## rubidium hexachlorohafnate (Rb2HfCl6) (Fm-3m), on the lattice of Cs2HfCl6
DFT (PBE) results
bulk modulus: 6 GPa

## Nb3ReS4Se4 (P3m1), +1% biaxial strain in the (0001) plane
r2SCAN+D3(BJ) results
density of states within about 0.4 eV of the Fermi level: 0.637 states/eV per atom
energy relative to the unstrained cell: 2.801 meV/atom
mean in-plane stress, positive in tension: 2.278 GPa

## ZrGeTe4 (Cmc21), +0.75% shear strain between [100] and [001]
HSE06@PBE results
calculated band gap: 0.71 eV
lab value: ZrGeTe4 (Cmc21): optical gap = 0.5 eV (roughly, an indirect gap, at room temperature, from a Tauc plot, on bulk flakes)

## ordered Ge0.2Si0.8 (R3m), +1.5% biaxial strain in the (0001) plane
DFT (PBE) results
calculated smallest direct gap: 0.973 eV

## intermetallic CoAgAl (P3m1)
SevenNet-0 (machine-learned potential) results
bulk modulus: 131 GPa

## Ga3Al2BN6 (Cm), at 4 GPa
rSCAN results
calculated smallest direct gap: 3.750 eV

## ordered Sc0.6In0.4N (I4/mmm)
r2SCAN+D3(BJ) results
bulk modulus: 207 GPa

## Y3NiAlS7 (yttrium nickel aluminum sulfide) (P63), spins ferromagnetic
r2SCAN meta-GGA results
calculated band gap: 1.09 eV

## BiVBr6 (bismuth vanadium bromide), atomically thin sheet, +1% uniaxial strain along a shortest lattice vector
HSE06 hybrid DFT results
electron affinity: 5.12 eV

## CoNi3Si4 (cobalt nickel silicide) (Pm)
MS2 results
density of states within about 0.2 eV of the Fermi level: 0.258 states/eV per atom

## ordered Mo0.75W0.25S2 (Pmm2), -1.6% biaxial strain in the (010) plane
CHGNet 0.3.0+D3(BJ) (machine-learned potential) results
energy relative to the unstrained cell: 6.399 meV/atom
mean in-plane stress, positive in tension: -3.561 GPa

## alarsite (aluminum orthoarsenate), +1.5% biaxial strain in the (0001) plane
DFT (PBEsol) results
energy relative to the unstrained cell: 0.753 meV/atom
mean in-plane stress, positive in tension: 0.847 GPa

## ilmenite-type zinc metatitanate
DFT (PBE) results
remark: doubtful
mean electron mass: 3.36 m_e

## Bi3SbSTe5 (P1), +2.25% shear strain between [010] and [100]
r2SCAN+D3(BJ) results
calculated band gap: 0.46 eV

## ordered AlP0.4As0.6 (R3m)
HSE03 results
calculated smallest direct gap: 2.819 eV

## ordered In0.5Ga0.25Al0.25As (R3m)
MACE-MPA-0 (machine-learned potential) results
energy of formation: -0.30 eV/atom